DFT results

Within mBEEF, Zn2InAsN4 (Pmn21) is found to have a hole conductivity effective mass (directional harmonic mean) of 0.463 mₑ. Within r²SCAN, a neutral N vacancy (site 3 of 4) in Ga3N2As (P3m1) (36-atom cell) is found to have an average displacement of first-nearest-neighbor atoms away from the defect site of -0.032 angstrom and a maximum host-atom displacement of 0.250 angstrom. Fe8Pt (I4/mmm) was studied in r²SCAN, where its volume per atom equals 12 A^3/atom. The (001) surface of KGaSe2 (C2/c) (10.7 Å film) was studied in HISS, where its CBM depth below vacuum equals 2.4 eV. a BaAl2Ti2O8(10-11) slab (No. 147) (4.1 Å thick film) was studied in HSEsol+SOC, where its calculated band gap E_g equals 5.6 eV. A beryllium substitutional on nitrogen in CN (No. 58) (site fraction 1/16) was studied in HSE, where its calculated widest gap in the density of states around E_F equals 2.628 eV, its calculated energy gap between occupied and unoccupied states equals 1.117 eV, its total spin moment m_s of the cell equals 1 μB and its maximum site-projected spin moment equals 0.201 μB. Within WC, the (101) surface of Sr4Zn (I4/m) (7.5 Å film) is found to have a work function φ of 1.0 eV. a Ba2N(10-11) slab (No. 166) (10.1 Å thick film) was studied in DFT-LDA, where its work function φ equals 2.2 eV. An arsenic substitutional on phosphorus in Ca2Cu4Si3P (No. 99) (site fraction 1/4) was studied in MACE-MPA-0 (machine-learned potential), where its ΔE_sub equals 0.2 eV. Within optB88-vdW, a neutral oxygen vacancy in Ba5Au2O8 (No. 139) (30-site supercell, all Δμ = 0 relative to the elemental phases) is found to have a formation energy E_f of 2.9 eV. Within r²SCAN, a thin (11-20)-oriented layer of LaAg2Zn (ca. 11 Å thick, in the ordered crystal's own setting, outermost Ag sites occupied by Li) is found to have an average DOS within approximately ±0.2 eV of the Fermi level of 0.912 states/eV per atom. Within r²SCAN, a bismuth substitutional on cadmium in orthorhombic Cu2CdGeS4 (site fraction 1/4) is found to have a calculated widest gap in the density of states around E_F of 0.396 eV and a calculated energy gap between occupied and unoccupied states of 0.364 eV. Experimentally, undoped Cu2CdGeS4 (orthorhombic wurtzite-like, Pmn21) has a band gap of 2.05 eV (quoted from earlier experiment). Within r²SCAN, Li2MgZrSe2S2 (No. 10) is found to have a hole conductivity effective mass (directional harmonic mean) of 0.555 mₑ, an arithmetic mean of the Voigt and Reuss shear moduli of 33.60 GPa, a Young's modulus (Voigt–Reuss–Hill average) of 82.82 GPa, a formation energy referenced to the P2/m phases of Li2MgZrSe4 and Li2MgZrS4 of 20.02 meV/atom, a ν_H of 0.232 and a polycrystalline longitudinal sound velocity of 5.064 km/s. Within r²SCAN, a Zr3Ga3Al(100) slab (No. 12) (9.7 Å thick film) is found to have a calculated band gap E_g of 0.0 eV. Within GGA-PBEsol, NaAuCo2O4 (No. 12) is found to have a ΔH_f of -1.0 eV per atom. a MgRhZn(001) slab (No. 139) (13.6 Å thick film) was studied in HSE, where its work function φ equals 3.8 eV. A 2D slab of ZrBrCl (No. 11) (number of layers: 1) was studied in HSE03 (remark: doubtful), where its effective mass of electrons equals 0.55 mₑ. Within RPA@r²SCAN, TaSiGe2 (No. 115) (remark: doubtful: the cell and its end members may not have kept one structure) is found to have a formation energy referenced to the F-43m phases of SiGe and TaGe of 178.4 meV/atom. The (10-10) surface of Nb2RuAl3 (P63/mmc) (4.5 Å film) was studied in HSE, where its average DOS within approximately ±0.2 eV of the Fermi level equals 0.290 states/eV per atom. FePt4Ni3 (I4/mmm) was studied in EAM (force field), where its volume per atom equals 13 A^3/atom. an AgBO2(110) slab (No. 122) (14.8 Å thick film) was studied in TASK, where its valence band maximum below the vacuum level equals 5.5 eV. Within SCAN+rVV10, V2Pd3 (No. 139) is found to have an average DOS within approximately ±0.4 eV of the Fermi level of 0.902 states/eV per atom. a Ti2Nb(001) slab (No. 139) (13.1 Å thick film) was studied in r²SCAN+SOC, where its work function φ equals 3.3 eV. Within r²SCAN, VAgAl2 (No. 123) is found to have an a of 2.753 angstrom, a length of lattice vector c of 7.989 angstrom, a mass density of 5.835 g/cm3, a mean nearest-neighbour distance of 2.714 angstrom and a closest atom–atom distance of 2.702 angstrom. Within TASK, the (110) surface of CsMoO3 (P21/m) (8.0 Å film) is found to have a calculated band gap E_g of 1.5 eV. A sheet of Sn2O3 (R-3) (2 layers) was studied in SOGGA, where its hole conductivity effective mass (directional harmonic mean) equals 2.923 mₑ. A (0001) film of Ta5Mo2 (about 13 Å thick ({111} on the underlying cubic axes), with Nb for the outermost Ta) was studied in r²SCAN, where its average DOS within approximately ±0.2 eV of the Fermi level equals 1.121 states/eV per atom. Within r²SCAN+D3(BJ)+SOC, a TaB2(100) slab (No. 141) (9.5 Å thick film) is found to have a work function φ of 5.1 eV. In experiments on TaB2 (P6/mmm), the work function is 4.09 eV (298 K). Within r²SCAN, a lead substitutional on germanium in Ge3Si3N8 (No. 174) (site fraction 1/6) is found to have a strong optical absorption onset E_onset at 10 μm⁻¹ of 4.142 eV, a reflectance R at λ = 589 nm of 14.42 %, a refractive index at a wavelength of 589 nm of 2.225, an imaginary part of the refractive index at 589 nm of 0.000, a refractive index at a wavelength of 193 nm of 2.570 and an imaginary part of the refractive index at 193 nm of 0.650. Within r²SCAN+rVV10, a PbAl2TiO6(001) slab (No. 15) (5.5 Å thick film) is found to have a CBM depth below vacuum of 2.9 eV. A neutral Se vacancy (site 1 of 3) in La8P3Se5 (R-3m) (32-atom cell) was studied in GGA-PBEsol, where its average DOS within approximately ±0.4 eV of the Fermi level equals 0.506 states/eV per atom. A barium substitutional on strontium in Sr2TiRuO6 (No. 225) (site fraction 1/8) was studied in r²SCAN, where its ΔE_sub equals 0.2 eV.